Crystal  Space group  measured  Theory  Cell volume per atom [Å3/atom]
Al3Ga3As4P2  Cm  -  PET-MAD-S 1.6 (machine-learned potential)  22
YLuB4C4  P4/m, no. 83  -  GGA-PBEsol  10
Zr2GeSiO8  Pm, no. 6  -  vdW-DF2  12
PtPdSi2 (platinum palladium silicide)  P2_1/m, no. 11  -  GGA-PBE  15
SnGe2Si3C6  P-62m  -  r²SCAN+rVV10  16
HfZrNiP (hafnium zirconium nickel phosphide)  P2_1/m, no. 11  -  PET-OMat-S (machine-learned potential)  16
W3S4Se2  Cm, no. 8  -  PBE+D3(BJ)  18
W-Ta-Mo compound W14TaMo  I-42m, no. 121  -  GFN1-xTB (tight binding)  17
Na2CdCl4 (sodium cadmium chloride)  Pbam, no. 55  -  SevenNet-l3i5 (machine-learned potential)  25
Au-Ag compound Au4Ag  R-3m, no. 166  -  PET-OMat-S (machine-learned potential)  18
Sn2S3Se  Pm  -  rev-vdW-DF2  24
CdZnS2  R3m  -  GGA-PBEsol  22
trigonal Te  P3121  volume 33.94 Å³/atom (diffraction)  DFT-LDA  31
LaSiGeNbO8  I-4m2  -  DFT-LDA  12
K2Na2OCl2  I4/mmm  -  r²SCAN  26
Mg2H4MoWO10  P1, no. 1  -  GGA-PBE  12
Mg2GeO2Se2  Cm, no. 8  -  DFT-LDA  19
Al2Si2O7  C2/c, no. 15  -  MACE-MPA-0 (machine-learned potential)  11
ordered Mg0.5Zn0.5O  C2/m, no. 12  -  GGA-PBEsol  10
CsRbCaZnBr6  F-43m  -  GGA-PBE  34
MgGeO3  C2/m  MgGeO3 (C2/c): volume 10.88 Å³/atom (293 K, diffraction)  rigid-ion Morse (force field)  11
Na2TaNbO6 (sodium tantalum niobium oxide)  P4mm, no. 99  -  MACE-MPA-0 (machine-learned potential)  13
TiCo6Ge6 (titanium cobalt germanide)  P6/mmm, no. 191  -  GGA-PBEsol  12
rock-salt HfN  -  volume 11.53 Å³/atom (diffraction)  GGA-PBE  12